{"formula": "Sn₂Zn₂NAs₃", "sg": "C2", "case": "substitutional In impurity at the Zn site (InZn), 1 out of 8", "xc": "r²SCAN", "a-axis lattice constant [Å]": 12.45, "unit cell dimension b [Å]": 5.665, "length of lattice vector c [Å]": 5.637, "mean nearest-neighbor distance dNN of the dopant site [Å]": 2.212, "change in cell volume per atom [%]": 2.236}
{"formula": "TaMo₃Se₈ (tantalum molybdenum selenide)", "sg": "Pmm2", "case": "substitutional S impurity at the Se site (SSe) (site 3 of 4), 1 out of 16", "xc": "r2SCAN+D3(BJ)", "a-axis lattice constant [Å]": 3.333, "unit cell dimension b [Å]": 12.89, "length of lattice vector c [Å]": 5.776, "average of the 3 shortest interatomic distances from the doping site [Å]": 2.414, "change in cell volume per atom [%]": -0.641}
{"formula": "Sb₄STe₅", "sg": "Pm", "case": "substitutional Bi impurity at the Te site (BiTe) (site 5 of 5), 5% Bi substitution", "xc": "r2SCAN+D3(BJ)", "a-axis lattice constant [Å]": 7.381, "unit cell dimension b [Å]": 4.219, "length of lattice vector c [Å]": 10.46, "average of the 6 shortest interatomic distances from the doping site [Å]": 3.148, "change in cell volume per atom [%]": 0.743}
{"formula": "ZrFe3B2", "sg": "P6/mmm", "case": "Cu substituting for Fe, 1 in 18", "xc": "r²SCAN", "a-axis lattice constant [Å]": 4.876, "length of lattice vector c [Å]": 3.098, "average of the 4 shortest interatomic distances from the doping site [Å]": 2.126, "change in cell volume per atom [%]": -0.792}
{"formula": "Ag2ZnSnS4", "sg": "I-42m", "case": "Se substituting for S, 1 in 16", "xc": "r²SCAN", "a-axis lattice constant [Å]": 5.502, "length of lattice vector c [Å]": 12.22, "average of the 4 shortest interatomic distances from the doping site [Å]": 2.589, "change in cell volume per atom [%]": 0.875}
{"formula": "BaAg₂HfSe₄ (barium silver hafnium selenide)", "sg": "I222", "xc": "HSE06", "a-axis lattice constant [Å]": 6.894, "unit cell dimension b [Å]": 7.758, "length of lattice vector c [Å]": 8.583, "ρ_calc [g/cm^3]": 6.131, "average nearest-neighbor distance ⟨dNN⟩ [Å]": 2.645, "minimum nearest-neighbour distance [Å]": 2.515}
{"formula": "CaF₂ (calcium fluoride)", "sg": "Pnma", "xc": "r²SCAN", "a-axis lattice constant [Å]": 5.937, "unit cell dimension b [Å]": 3.565, "length of lattice vector c [Å]": 6.996, "experiment": "a = 6.018, b = 3.614, c = 7.023 Å (single crystal, single-crystal X-ray diffraction, on the paper's own axes)"}
{"formula": "Rb₂TlInI₄ (rubidium thallium indium iodide)", "sg": "P2/m", "case": "substitutional Se impurity at the I site (SeI) (next to 2 In, 3 Rb and 1 Tl), 1 out of 16", "xc": "HSE06", "a-axis lattice constant [Å]": 8.830, "unit cell dimension b [Å]": 5.134, "length of lattice vector c [Å]": 8.830, "average of the 6 shortest interatomic distances from the doping site [Å]": 3.400, "change in cell volume per atom [%]": -1.805}
{"formula": "AuGaSe₂ (gold gallium selenide)", "sg": "P4₂/m", "xc": "r²SCAN", "a-axis lattice constant [Å]": 6.203, "length of lattice vector c [Å]": 6.402}
{"formula": "Hf₃W₂Ti₃Si₈ (hafnium tungsten titanium silicide)", "sg": "Pm", "case": "substitutional In impurity at the Si site (InSi) (site 8 of 8), 1 out of 16", "xc": "r²SCAN", "a-axis lattice constant [Å]": 6.547, "unit cell dimension b [Å]": 3.771, "length of lattice vector c [Å]": 10.13, "average of the 9 shortest interatomic distances from the doping site [Å]": 2.760, "change in cell volume per atom [%]": 2.003}
{"formula": "La₂MgSiO₆", "sg": "R3̄", "case": "substitutional Ga impurity at the Mg site (GaMg), 1 out of 7", "xc": "r²SCAN", "a-axis lattice constant [Å]": 5.386, "length of lattice vector c [Å]": 13.16, "average of the 6 shortest interatomic distances from the doping site [Å]": 1.968, "change in cell volume per atom [%]": -0.338}
{"formula": "ZrSn₂O₆ (zirconium tin oxide)", "sg": "P3̄1m", "xc": "r²SCAN", "a-axis lattice constant [Å]": 5.267, "length of lattice vector c [Å]": 4.579}
{"formula": "Ti6Al2N", "sg": "P-3m1", "case": "Ga substituting for Al, 1 in 6", "xc": "r²SCAN", "a-axis lattice constant [Å]": 5.773, "length of lattice vector c [Å]": 4.692, "average of the 12 shortest interatomic distances from the doping site [Å]": 2.877, "change in cell volume per atom [%]": -0.390}
{"formula": "Zn₃HgS₃Te", "sg": "Cm", "case": "substitutional Cd impurity at the Hg site (CdHg), 1 out of 4", "xc": "r²SCAN", "a-axis lattice constant [Å]": 15.04, "unit cell dimension b [Å]": 3.990, "length of lattice vector c [Å]": 6.937, "average of the 4 shortest interatomic distances from the doping site [Å]": 2.608, "change in cell volume per atom [%]": -0.079}
{"formula": "Ir2PtNiSi4", "sg": "Amm2", "xc": "r²SCAN", "a-axis lattice constant [Å]": 3.562, "unit cell dimension b [Å]": 5.947, "length of lattice vector c [Å]": 10.02, "ρ_calc [g/cm^3]": 11.75, "average nearest-neighbor distance ⟨dNN⟩ [Å]": 2.388, "mean bond length at the Ir site for 6-fold coordination [Å]": 2.482}
{"formula": "Co-Ni-Ga compound Co₂NiGa₃", "sg": "P4/mmm", "xc": "PBEsol", "a-axis lattice constant [Å]": 2.784, "length of lattice vector c [Å]": 8.982, "ρ_calc [g/cm^3]": 9.202, "average nearest-neighbor distance ⟨dNN⟩ [Å]": 2.467, "mean bond length at the Co site for 8-fold coordination [Å]": 2.463}
{"formula": "Ti₈CN₄", "sg": "P4̄m2", "case": "substitutional Hf impurity at the Ti site (HfTi) (site 4 of 4), 1 out of 16", "xc": "r²SCAN", "a-axis lattice constant [Å]": 4.219, "length of lattice vector c [Å]": 8.666, "average of the 3 shortest interatomic distances from the doping site [Å]": 2.177, "change in cell volume per atom [%]": 1.550}
{"formula": "SnGe6Si", "sg": "I-4", "case": "Ga substituting for Ge (site 3 of 3), 1 in 24", "xc": "r²SCAN", "a-axis lattice constant [Å]": 5.738, "length of lattice vector c [Å]": 11.56, "average of the 4 shortest interatomic distances from the doping site [Å]": 2.442, "change in cell volume per atom [%]": 0.028}
{"formula": "InGa₄Al₃Sb₈ (indium gallium aluminum antimonide)", "sg": "R3m", "case": "substitutional Cd impurity at the Ga site (CdGa) (site 4 of 4), 1 out of 16", "xc": "r²SCAN", "a-axis lattice constant [Å]": 4.387, "length of lattice vector c [Å]": 86.35, "average of the 4 shortest interatomic distances from the doping site [Å]": 2.760, "change in cell volume per atom [%]": 0.451}
{"formula": "Al₄Ga₄NP₇", "sg": "P1", "case": "substitutional Cd impurity at the Ga site (CdGa) (site 1 of 4), 1 out of 8", "xc": "r²SCAN", "a-axis lattice constant [Å]": 3.801, "unit cell dimension b [Å]": 6.536, "length of lattice vector c [Å]": 12.65, "average of the 4 shortest interatomic distances from the doping site [Å]": 2.496, "change in cell volume per atom [%]": 1.324}
{"formula": "Ca-Nb-Ru compound CaNb₂Ru₃", "sg": "P4/mmm", "case": "substitutional Mo impurity at the Nb site (MoNb), 1 out of 8", "xc": "r²SCAN", "a-axis lattice constant [Å]": 3.175, "length of lattice vector c [Å]": 10.23, "average of the 8 shortest interatomic distances from the doping site [Å]": 2.684, "change in cell volume per atom [%]": -0.213}
{"formula": "Hf-Fe-Cu compound Hf₃Fe₂Cu", "sg": "P4/mmm", "xc": "r²SCAN", "a-axis lattice constant [Å]": 3.115, "length of lattice vector c [Å]": 9.719, "ρ_calc [g/cm^3]": 12.51, "average nearest-neighbor distance ⟨dNN⟩ [Å]": 2.720, "minimum nearest-neighbour distance [Å]": 2.705}
{"formula": "TiVO4", "sg": "Pmc21", "case": "Fe substituting for V, 1 in 4", "xc": "HSE06", "a-axis lattice constant [Å]": 3.770, "unit cell dimension b [Å]": 8.674, "length of lattice vector c [Å]": 5.944, "average of the 5 shortest interatomic distances from the doping site [Å]": 1.928, "change in cell volume per atom [%]": 1.853}
{"formula": "V-Ni compound V₄Ni₅", "sg": "I4/mmm", "case": "substitutional Zn impurity at the Ni site (Zn_{Ni}) (next to 8 Ni and 4 V), 1 out of 15", "xc": "r²SCAN", "a-axis lattice constant [Å]": 8.017, "length of lattice vector c [Å]": 3.259, "average of the 12 shortest interatomic distances from the doping site [Å]": 2.548, "change in cell volume per atom [%]": 0.965}